Simulation summary

formula  space group  observed  theory  bulk modulus K [GPa]
TaIr12In3B2  R3m  -  r²SCAN  284
Sr7Sc6TiO18  R-3  -  r²SCAN  121
Ni8Pd  I4/mmm  -  r²SCAN  214
SrCa3Mn4O12  Pmc21  -  r²SCAN  196
MgFe2ZnGe2  P4/nmm  -  r²SCAN  96
BaM  P63mc  -  r²SCAN  164
cerium(III) vanadate  P2/c  CeVO4 (zircon, I41/amd): bulk modulus 125 GPa (powder, 300 K, high-pressure synchrotron XRD)  r²SCAN  143
Cr5B2As  I4/mcm  -  r²SCAN  141